monoclinic In$_3$GaP$_2$As$_2$ (No. 8), (001) in-plane biaxial strain of +3% | GGA-PBEsol | unit cell dimension a: 14.19 Å | b-axis lattice constant: 4.278 Å | c: 7.039 Å | density ρ: 4.968 g/cm^3 | avg. NN distance r$_{NN}$: 2.503 Å | minimum first-shell distance around P: 2.388 Å
tetragonal ordered ZnS$_{0.5}$Se$_{0.5}$ (No. 115) | GGA-PBEsol | unit cell dimension a: 3.888 Å | c: 5.498 Å | density ρ: 4.831 g/cm^3 | avg. NN distance r$_{NN}$: 2.360 Å | minimum first-shell distance around Se: 2.425 Å | distance from selenium to the furthest atom in its first coordination sphere: 2.425 Å
WSnS4 (P-6m2) | PBE+D3(BJ) | unit cell dimension a: 3.361 Å | c: 11.97 Å | density ρ: 6.109 g/cm^3 | avg. NN distance r$_{NN}$: 2.500 Å
orthorhombic MnPd$_2$ (No. 62) | GGA-PBEsol | unit cell dimension a: 5.397 Å | b-axis lattice constant: 3.930 Å | c: 8.041 Å | density ρ: 10.43 g/cm^3 | avg. NN distance r$_{NN}$: 2.655 Å | minimum first-shell distance around Mn: 2.646 Å
Pb3Ti2SnO9 (P4mm), +1.5% biaxial strain in the (001) plane | GGA-PBEsol | unit cell dimension a: 4.002 Å | c: 12.10 Å | density ρ: 8.402 g/cm^3 | avg. NN distance r$_{NN}$: 2.066 Å | minimum first-shell distance around Sn: 2.000 Å | distance from tin to the furthest atom in its first coordination sphere: 2.033 Å
hexagonal Mn$_5$Si$_3$ (No. 193), (0001) in-plane biaxial strain of +1.5% | GGA-PBEsol | unit cell dimension a: 6.762 Å | c: 4.488 Å | density ρ: 6.707 g/cm^3 | avg. NN distance r$_{NN}$: 2.297 Å | minimum first-shell distance around Si: 2.315 Å | distance from silicon to the furthest atom in its first coordination sphere: 2.675 Å; vs lab value: unstrained Mn5Si3 (Mn5Si3 type, P63/mcm): a = 6.91, c = 4.814 Å; unstrained Mn5Si3 (P63/mcm): density = 6.02 g/cm³ (X-ray)
orthorhombic SrAl$_2$ZrO$_6$ (No. 44), at a pressure of 3 GPa | GGA-PBE | unit cell dimension a: 5.330 Å | b-axis lattice constant: 7.463 Å | c: 5.249 Å | density ρ: 5.230 g/cm^3 | avg. NN distance r$_{NN}$: 1.964 Å | minimum first-shell distance around Al: 1.847 Å
tetragonal CaTiB$_4$C$_4$ (No. 83), (001) in-plane biaxial strain of -3% | GGA-PBEsol | unit cell dimension a: 5.123 Å | c: 3.266 Å | density ρ: 3.471 g/cm^3 | avg. NN distance r$_{NN}$: 1.670 Å | minimum first-shell distance around C: 1.458 Å | distance from carbon to the furthest atom in its first coordination sphere: 1.570 Å
hexagonal sodium antimonide, at a pressure of 1 GPa | r²SCAN | unit cell dimension a: 5.244 Å | c: 9.322 Å | density ρ: 2.853 g/cm^3 | avg. NN distance r$_{NN}$: 3.065 Å | minimum first-shell distance around Sb: 3.028 Å | distance from antimony to the furthest atom in its first coordination sphere: 3.402 Å; vs lab value: Na3Sb (Na3As type, P63/mmc) at ambient pressure: a = 5.355, c = 9.496 Å; Na3Sb (hexagonal, P63/mmc) at ambient pressure: density = 2.67 g/cm³ (calculated density)
orthorhombic TiMo$_6$ (No. 69), (010) in-plane biaxial strain of -0.8% | GGA-PBEsol | unit cell dimension a: 3.101 Å | b-axis lattice constant: 4.494 Å | c: 30.59 Å | density ρ: 9.718 g/cm^3 | avg. NN distance r$_{NN}$: 2.673 Å | minimum first-shell distance around Mo: 2.665 Å
orthorhombic Ti$_3$Al$_5$ (No. 47) | GGA-PBEsol | unit cell dimension a: 3.882 Å | b-axis lattice constant: 3.998 Å | c: 8.054 Å | density ρ: 3.700 g/cm^3 | avg. NN distance r$_{NN}$: 2.741 Å | minimum first-shell distance around Al: 2.713 Å
rhombohedral indium sulfide (No. 166), (0001) in-plane biaxial strain of +0.75% | PBE+D3(BJ) | unit cell dimension a: 3.838 Å | c: 26.19 Å | density ρ: 4.858 g/cm^3 | avg. NN distance r$_{NN}$: 2.590 Å | minimum first-shell distance around In: 2.529 Å | distance from indium to the furthest atom in its first coordination sphere: 2.836 Å; vs lab value: unstrained In2S3 (β, I41/amd): density = 4.61 g/cm³
TaNbV2O10 (Pm), +1.2% biaxial strain in the (100) plane | r²SCAN | unit cell dimension a: 3.932 Å | b-axis lattice constant: 3.758 Å | c: 12.49 Å | density ρ: 4.818 g/cm^3 | avg. NN distance r$_{NN}$: 1.778 Å | distance from vanadium to the furthest atom in its first coordination sphere: 2.103 Å
BaTiSi3O9 (P-6c2) | r²SCAN | unit cell dimension a: 6.654 Å | c: 9.808 Å | density ρ: 3.650 g/cm^3 | avg. NN distance r$_{NN}$: 1.723 Å | minimum first-shell distance around Ba: 2.771 Å | distance from barium to the furthest atom in its first coordination sphere: 2.771 Å; vs lab value: a = 6.64, c = 9.795 Å (benitoite), density = 3.6 g/cm³ (298 K)
tetragonal Zr$_3$NbO$_8$ (No. 123), at a pressure of 4.5 GPa | DFT-LDA | unit cell dimension a: 3.510 Å | c: 9.860 Å | density ρ: 6.762 g/cm^3 | avg. NN distance r$_{NN}$: 2.137 Å | ⟨d$_{NN}$⟩ (Nb site, 8-fold coordination): 2.119 Å
trigonal K$_3$NaCr$_2$O$_8$, at a pressure of 4.5 GPa | r²SCAN | unit cell dimension a: 5.612 Å | c: 7.296 Å | density ρ: 3.107 g/cm^3 | avg. NN distance r$_{NN}$: 1.892 Å | minimum first-shell distance around Na: 2.248 Å | distance from sodium to the furthest atom in its first coordination sphere: 2.248 Å; vs lab value: K3NaCr2O8 (hexagonal, P-3m1) at ambient pressure: density = 2.767 g/cm³; K3NaCr2O8 (P-3m1) at ambient pressure: a = 5.858, c = 7.523 Å (diffraction)
trigonal CdZnSSe (No. 156), (0001) in-plane biaxial strain of +2% | GGA-PBE | unit cell dimension a: 4.167 Å | c: 6.730 Å | density ρ: 4.740 g/cm^3 | avg. NN distance r$_{NN}$: 2.500 Å | minimum first-shell distance around Zn: 2.477 Å | distance from zinc to the furthest atom in its first coordination sphere: 2.490 Å
RhCo (R-3m), +1.6% uniaxial strain along [0001] | GGA-PBEsol | unit cell dimension a: 2.597 Å | c: 12.68 Å | density ρ: 10.89 g/cm^3 | avg. NN distance r$_{NN}$: 2.591 Å | minimum first-shell distance around Co: 2.591 Å | distance from cobalt to the furthest atom in its first coordination sphere: 2.597 Å
trigonal CsAu$_3$O$_2$ (No. 164), (10-10) in-plane biaxial strain of -2.25% | GGA-PBE | unit cell dimension a: 6.250 Å | c: 5.136 Å | density ρ: 7.403 g/cm^3 | avg. NN distance r$_{NN}$: 2.332 Å | minimum first-shell distance around O: 2.037 Å | distance from oxygen to the furthest atom in its first coordination sphere: 2.044 Å
rhombohedral ScNbC$_2$ (No. 166), (0001) in-plane biaxial strain of +0.5% | GGA-PBE | unit cell dimension a: 3.218 Å | c: 15.87 Å | density ρ: 5.665 g/cm^3 | avg. NN distance r$_{NN}$: 2.260 Å | minimum first-shell distance around C: 2.238 Å | distance from carbon to the furthest atom in its first coordination sphere: 2.325 Å
tetragonal ordered Mg$_{0.5}$Zn$_{0.5}$O (No. 123), -1.5% axial strain in the [110] direction | GGA-PBEsol | unit cell dimension a: 2.989 Å | c: 4.258 Å | density ρ: 5.312 g/cm^3 | avg. NN distance r$_{NN}$: 2.092 Å | minimum first-shell distance around Zn: 2.092 Å | distance from zinc to the furthest atom in its first coordination sphere: 2.135 Å
CaMgF4 (Cmc21), at 4 GPa | GGA-PBE | unit cell dimension a: 3.819 Å | b-axis lattice constant: 14.35 Å | c: 5.363 Å | density ρ: 3.172 g/cm^3 | avg. NN distance r$_{NN}$: 2.011 Å | minimum first-shell distance around Mg: 1.921 Å
trigonal Ga$_5$AlN$_6$ (No. 156) | GGA-PBEsol | unit cell dimension a: 3.170 Å | c: 15.46 Å | density ρ: 5.673 g/cm^3 | avg. NN distance r$_{NN}$: 1.931 Å
pyrochlore KOs$_2$O$_6$ | GGA-PBEsol | unit cell dimension a: 10.07 Å | density ρ: 6.711 g/cm^3 | avg. NN distance r$_{NN}$: 2.033 Å; vs lab value: a = 10.09 Å (beta-pyrochlore)